Computed values

Q: What does PBE+U give for Mn3AsO7 [R3m, No. 160]?
A: The lattice parameter a is 8.340 Å and the length of lattice vector c is 7.040 Å.

Q: What does GGA-PBEsol give for the Fe-Pt-Ni compound Fe2PtNi [Pmm2, No. 25] (-1.5% equibiaxial strain in (010))?
A: The lattice parameter a is 2.566 Å, the cell length b is 4.219 Å, the length of lattice vector c is 4.411 Å, the theoretical density is 12.71 g cm⁻³, the average nearest-neighbour interatomic distance is 2.509 Å and the shortest Fe–neighbor distance in the first coordination shell is 2.480 Å.

Q: What does GGA-PBE give for the Mg-La-Cu compound Mg6LaCu [Amm2, No. 38] (at 1.5 GPa)?
A: The lattice parameter a is 4.810 Å, the cell length b is 6.171 Å, the length of lattice vector c is 12.40 Å, the theoretical density is 3.142 g cm⁻³ and the average nearest-neighbour interatomic distance is 2.951 Å.

Task: estimate the GGA-PBEsol result for the indium gallium aluminum phosphide InGa3Al2P6 [P-4m2, No. 115].
Answer: lattice parameter a 3.903 Å, length of lattice vector c 16.58 Å, theoretical density 3.707 g cm⁻³, average nearest-neighbour interatomic distance 2.379 Å, shortest Al–neighbor distance in the first coordination shell 2.371 Å and distance from aluminum to the furthest atom in its first coordination sphere 2.372 Å

Task: estimate the GGA-PBEsol result for spinel MgIn2O4 [Fd-3m] (at 15 GPa).
Answer: lattice parameter a 8.698 Å, theoretical density 6.419 g cm⁻³, average nearest-neighbour interatomic distance 2.001 Å, shortest In–neighbor distance in the first coordination shell 2.138 Å, distance from indium to the furthest atom in its first coordination sphere 2.138 Å and relative change in volume ΔV/V0 -8.311 %
When MgIn2O4 (spinel, Fd-3m) at ambient pressure is measured, a = 8.81 Å.

Q: What does GGA-PBEsol give for the cesium sulfide Cs2S3 [Cmc21, No. 36] (-1% equibiaxial strain in (010))?
A: The lattice parameter a is 7.488 Å, the cell length b is 11.09 Å, the length of lattice vector c is 7.855 Å, the theoretical density is 3.686 g cm⁻³, the average nearest-neighbour interatomic distance is 2.606 Å and the shortest S–neighbor distance in the first coordination shell is 2.090 Å.
Experimentally, Cs2S3 (Cmc21) has a = 7.712, b = 10.939, c = 8.111 Å (diffraction, on the paper's own axes). Experimentally, unstrained Cs2S3 (Cmc21) has a density of 3.47 g/cm³.

Task: estimate the GGA-PBE result for PtNi3GeSi3 [Pm] (+1.6% biaxial strain in the (001) plane).
Answer: lattice parameter a 5.424 Å, cell length b 3.510 Å, length of lattice vector c 5.734 Å, theoretical density 8.031 g cm⁻³, average nearest-neighbour interatomic distance 2.350 Å and shortest Si–neighbor distance in the first coordination shell 2.340 Å

Q: What does GGA-PBE give for In3GaTe2Se2 [F222] (+0.5% biaxial strain in the (100) plane)?
A: The lattice parameter a is 7.017 Å, the cell length b is 11.71 Å, the length of lattice vector c is 11.82 Å, the theoretical density is 5.657 g cm⁻³, the average nearest-neighbour interatomic distance is 2.910 Å and the shortest Te–neighbor distance in the first coordination shell is 2.840 Å.

Q: What does GGA-PBEsol give for Si2GeO6 [C222, No. 21] (at 5 GPa)?
A: The lattice parameter a is 5.081 Å, the cell length b is 8.839 Å, the length of lattice vector c is 5.635 Å, the theoretical density is 2.949 g cm⁻³, the average nearest-neighbour interatomic distance is 1.617 Å and the shortest O–neighbor distance in the first coordination shell is 1.600 Å.

Q: What does PBE+U give for the iron tungsten oxide Fe6WO12 [P1, No. 1]?
A: The lattice parameter a is 5.964 Å, the cell length b is 5.967 Å and the length of lattice vector c is 5.973 Å.

Task: estimate the r²SCAN result for the sodium lanthanum zirconium oxide NaLaZr2O6 [Pmma, No. 51] (+2.4% equibiaxial strain in (010)).
Answer: lattice parameter a 5.906 Å, cell length b 8.036 Å, length of lattice vector c 5.868 Å, theoretical density 5.251 g cm⁻³, average nearest-neighbour interatomic distance 2.159 Å and shortest O–neighbor distance in the first coordination shell 2.022 Å

Task: estimate the GGA-PBEsol result for the zinc sulfide ZnS [P63mc, No. 186] (-1% equibiaxial strain in (0001)).
Answer: lattice parameter a 3.751 Å, length of lattice vector c 49.85 Å, theoretical density 4.263 g cm⁻³, average nearest-neighbour interatomic distance 2.308 Å, shortest S–neighbor distance in the first coordination shell 2.308 Å and distance from sulfur to the furthest atom in its first coordination sphere 2.320 Å
Experiment gives unstrained ZnS (16-layer polytype, P63mc) a = 3.82, c = 50.08 Å (diffraction). Experiment gives unstrained ZnS (phase not stated) a density of 4.09 g/cm³ (298 K, CVD).

Q: What does GGA-PBE give for a two-dimensional (2D) nanosheet of platinum selenide PtSe2?
A: The lattice parameter a is 3.743 Å, the average nearest-neighbour interatomic distance is 2.527 Å and the distance between the outermost atomic planes is 2.619 Å.

Q: What does PBE+D3(BJ) give for ZrGeTe [P4/nmm] (+1.2% uniaxial strain along [001])?
A: The lattice parameter a is 3.831 Å, the length of lattice vector c is 8.595 Å, the theoretical density is 7.671 g cm⁻³, the average nearest-neighbour interatomic distance is 2.838 Å, the shortest Te–neighbor distance in the first coordination shell is 2.937 Å and the distance from tellurium to the furthest atom in its first coordination sphere is 3.404 Å.
Measurements on unstrained ZrGeTe (tetragonal ZrSiS-type, P4/nmm) find a = 3.866, c = 8.599 Å (single crystal, X-ray diffraction). Measurements on unstrained ZrGeTe (tetragonal, P4/nmm) find a density of 7.66 g/cm³ (X-ray density).

Q: What does r²SCAN give for SnGeSi [Imm2, No. 44] (-1.6% equibiaxial strain in (100))?
A: The lattice parameter a is 4.162 Å, the cell length b is 12.31 Å, the length of lattice vector c is 5.801 Å, the theoretical density is 4.904 g cm⁻³, the average nearest-neighbour interatomic distance is 2.451 Å and the shortest Sn–neighbor distance in the first coordination shell is 2.565 Å.

Task: estimate the r²SCAN+D3(BJ) result for TiOCl [Pmmn, No. 59] (+1.5% equibiaxial strain in (001)).
Answer: lattice parameter a 3.295 Å, cell length b 4.057 Å, length of lattice vector c 7.328 Å, theoretical density 3.367 g cm⁻³, average nearest-neighbour interatomic distance 2.161 Å and shortest Ti–neighbor distance in the first coordination shell 2.030 Å
When TiOCl (orthorhombic layered, Pmmn) is measured, a = 3.789 Å (293 K, powder x-ray diffraction, on the paper's own axes). When unstrained TiOCl (Pmmn) is measured, the density is 3.14 g/cm³ (298 K).

Task: estimate the r²SCAN result for Ni2O2Se [I41md, No. 109] (at 4.5 GPa).
Answer: lattice parameter a 5.297 Å, length of lattice vector c 8.510 Å, theoretical density 6.352 g cm⁻³, average nearest-neighbour interatomic distance 1.959 Å and mean distance d_avg of the 3 nearest atoms from the Ni site 1.879 Å

Q: What does GGA-PBEsol give for rock-salt YN?
A: The lattice parameter a is 4.856 Å, the theoretical density is 5.968 g cm⁻³, the average nearest-neighbour interatomic distance is 2.428 Å, the shortest N–neighbor distance in the first coordination shell is 2.428 Å and the distance from nitrogen to the furthest atom in its first coordination sphere is 2.428 Å.
Measurements on it find a = 4.88 Å (X-ray diffraction) and a density of 5.9 g/cm³.

Task: estimate the PBE+D3(BJ) result for the zirconium platinum sulfide ZrPtS4 [P2/m, No. 10] (+0.8% equibiaxial strain in (100)).
Answer: lattice parameter a 5.587 Å, cell length b 3.637 Å, length of lattice vector c 5.872 Å, theoretical density 5.776 g cm⁻³, average nearest-neighbour interatomic distance 2.452 Å and shortest Zr–neighbor distance in the first coordination shell 2.550 Å

Task: estimate the GGA-PBE result for the hafnium tantalum carbide HfTaC2 [P4/mmm, No. 123] (at 5 GPa).
Answer: lattice parameter a 3.207 Å, length of lattice vector c 4.514 Å, theoretical density 13.72 g cm⁻³, average nearest-neighbour interatomic distance 2.257 Å, shortest Ta–neighbor distance in the first coordination shell 2.257 Å and distance from tantalum to the furthest atom in its first coordination sphere 2.268 Å
In experiments on Ta0.5Hf0.5C (alloy, rock salt, Fm-3m) at ambient pressure, the density is 13.6 g/cm³ (X-ray diffraction).

Task: estimate the rVV10 result for the tin platinum selenide Sn3PtSe8 [P-3m1, No. 164].
Answer: lattice parameter a 3.909 Å, length of lattice vector c 23.16 Å, theoretical density 6.410 g cm⁻³ and average nearest-neighbour interatomic distance 2.732 Å

Task: estimate the DFT-LDA result for NaSrTa2O6 [Cmmm] (+2% biaxial strain in the (001) plane).
Answer: lattice parameter a 7.992 Å, cell length b 8.016 Å, length of lattice vector c 3.950 Å, theoretical density 7.460 g cm⁻³, average nearest-neighbour interatomic distance 2.138 Å and shortest O–neighbor distance in the first coordination shell 1.975 Å

Q: What does rev-vdW-DF2 give for Al2B4N5P [Cm] (+0.8% biaxial strain in the (001) plane)?
A: The lattice parameter a is 14.30 Å, the cell length b is 2.842 Å, the length of lattice vector c is 9.240 Å, the theoretical density is 2.350 g cm⁻³, the average nearest-neighbour interatomic distance is 1.576 Å and the shortest P–neighbor distance in the first coordination shell is 1.841 Å.

Task: estimate the GGA-PBE result for GaAl2AsSb2 [P3m1].
Answer: lattice parameter a 4.285 Å, length of lattice vector c 10.49 Å, theoretical density 4.401 g cm⁻³ and average nearest-neighbour interatomic distance 2.586 Å